1. C6H12N2O4 [P-1], P = 4 GPa: HSE06+D3 volume 7 Å³/atom; vs measured: C6H12N2O4 (P-1) at ambient pressure: volume = 8.17 Å³/atom (120 K, diffraction)
2. CuAgBaSe2 [Cmme]: HSE06 (remark: doubtful: the cell is unstable against strain in DFT) G_H 16.41 GPa, Hill-averaged Young's modulus 43.98 GPa, Poisson's ratio from the Hill-averaged bulk and shear moduli 0.340, v_L (polycrystal) 3.283 km/s, S-wave velocity of the polycrystalline material 1.616 km/s, Debye temperature from elastic wave velocities 185.6 K
3. AlLiSe2 [Fdd2]: HSE06 volume 23 Å³/atom
4. Si4CSn3 [R3m]: SevenNet-0 (machine-learned potential) lowest Γ-point phonon frequency excluding acoustic modes (imaginary reported as negative) 41.31 1/cm
5. ZnSiO3 [R3c]: HSE06 computed bandgap 5.8 eV
6. ordered In0.25Ga0.75As0.5Sb0.5 [Pmm2]: PET-OMat-S (machine-learned potential) lowest Γ-point phonon frequency excluding acoustic modes (imaginary reported as negative) 50.40 1/cm
7. TaPd7 [Fm-3m]: LDA (remark: doubtful: it includes the strain energy of another functional's geometry) enthalpy of formation -0.3 eV per atom
8. ZnGa2SnO6 [R3], +3% uniaxial strain along [11-20]: LDA computed direct band gap 1.774 eV
9. C3H5N3O8 [Cmc21]: HISS (remark: doubtful) harmonic average of the effective mass of holes over crystal directions 3.991 mₑ
10. GaRhLi2 [F-43m], +2.4% equibiaxial strain in (001): PBEsol density of states N(E) averaged over approximately E_F ± 0.2 eV 0.337 states/eV per atom, mean Fermi velocity ⟨v_F⟩ 7.493 10⁵ m/s, mean in-plane stress (negative in compression) 2.411 GPa
11. AgCa2LiCl6 [R3]: HSE06 computed bandgap 5.3 eV
12. MgCd5S6 [C222]: PBEsol+D3 electron effective mass 0.15 mₑ
13. MgZnSiAl2 [I4mm]: HSE06 density of states N(E) averaged over approximately E_F ± 0.2 eV 0.268 states/eV per atom
14. ordered Sr1.5Ca2.5NiS6 [R32], -1.6% equibiaxial strain in (11-20): r2SCAN electron effective mass 0.56 mₑ
15. InRbAsH [P63mc]: MACE-MPA-0+D3(BJ) (machine-learned potential) volume 26 Å³/atom
16. Cd8Pt [I4/mmm]: PET-OMAD-S (machine-learned potential) (remark: without LO-TO splitting) maximum zone-center phonon frequency (no LO-TO splitting) 150 1/cm
17. Nb2MoO8 [Cmm2], -2.4% uniaxial strain along [010]: WC volume 14 Å³/atom
18. AlFe2RuC [P4/mmm]: optPBE-vdW density of states N(E) averaged over approximately E_F ± 0.2 eV 0.821 states/eV per atom, spin polarization around the Fermi energy -62.84 %, maximum site-projected spin moment 1.552 μ_B, MAE (positive for easy axis) -0.076 meV/atom, K_MCA (> 0 for an easy axis) -1.044 MJ/m³, orbital magnetic moment of the most magnetic element 0.023 μ_B
19. ordered RbTe0.75Se0.25 [Pm], -3% equibiaxial strain in (001): PBEsol computed direct band gap 0.806 eV
20. SnCdNa2Cl6 [R3]: rMGGAC computed bandgap 3.4 eV
21. Cu6Ni [R-3]: PET-OMat-S (machine-learned potential) enthalpy of formation 0.0 eV per atom
22. Al4Ga2P5As [Cm], +3% equibiaxial strain in (001): LDA electron effective mass 0.38 mₑ
23. PdTiS2 [P-6m2]: r2SCAN C13 61.55 GPa, C33 387.8 GPa, C44 14.42 GPa, Poisson's ratio from the Hill-averaged bulk and shear moduli 0.343, v_L (polycrystal) 5.303 km/s, S-wave velocity of the polycrystalline material 2.590 km/s
24. ScAgAlSn [Pmmm]: PBEsol (remark: without LO-TO splitting) maximum zone-center phonon frequency (no LO-TO splitting) 269 1/cm